Computed values

SevenNet-l3i5 (machine-learned potential) gives Ba₂In₂O₅ (barium indium oxide) [C2/m, monoclinic] an atomic volume of 18.1 Å^3/atom. Measurements on Ba2In2O5 (Ima2) find a volume of 16.97 Å³/atom (diffraction).
PBEsol gives Ti₂MoGa [P4/mmm, tetragonal] a bulk modulus of 154 GPa.
PET-MAD-S 1.6 (machine-learned potential) predicts that Li2TlI3 [P-4m2] (at 1 GPa) has an atomic volume of 32.6 Å^3/atom.
PBEsol gives SrCaSc₂P₂O₂ [Pm, monoclinic] an enthalpy of formation of -2.12 eV atom⁻¹.